Calculated properties

At the DFT-LDA level, rock-salt PbTe (Fm-3m) shows a cell volume per atom of 32.1 Å³ per atom. As measured, it has a volume of 33.36 Å³/atom (120 K, diffraction).

At the GGA-PBE level, NbV<sub>2</sub>MoS<sub>6</sub> (R3) (+1% biaxial strain in the (0001) plane) shows an electronic DOS in a window of about ±0.2 eV centered on the Fermi energy of 0.614 states/eV per atom, a spin polarization near E<sub>F</sub> of 18.70 % and a highest spin magnetic moment among all atomic sites of 0.869 μB.

At the GGA-PBE level, VW3Ge2Si6 (Cm) (+2% biaxial strain in the (100) plane, other dimensions held) shows a computed energy band gap of 0.00 eV.

At the vdW-DF level, ZrPt3Se8 (P2/m) (+1.6% biaxial strain in the (001) plane) (remark: doubtful: it relaxed to a cell whose proportions differ from the given one's by over 8%) shows a strain energy E<sub>s</sub> of 4.763 meV atom⁻¹ and an avg. in-plane stress (+ = tension) of 1.776 GPa.

According to GGA-PBE, ScInN<sub>2</sub> (P-3m1) (+2.4% uniaxial strain along [0001]) has a lowest optical phonon frequency at Γ (imaginary shown as negative) of 66.75 cm-1.

According to TASK, K2CuSb (Cmcm) (+1% biaxial strain in the (001) plane) has an electron band mass of 0.48 m_0.

According to r²SCAN, zinc-blende mercuric selenide (F-43m) (+1.5% biaxial strain in the (001) plane, other dimensions held) has a strain energy E<sub>s</sub> of 4.148 meV atom⁻¹ and an avg. in-plane stress (+ = tension) of 1.457 GPa.

At the r²SCAN level, ZrSiO4 (P-6m2) shows a formation energy from the elements of -3.24 eV atom⁻¹. As measured, ZrSiO4 (phase not stated) has a formation enthalpy of -2033.4 kJ/mol (298 K).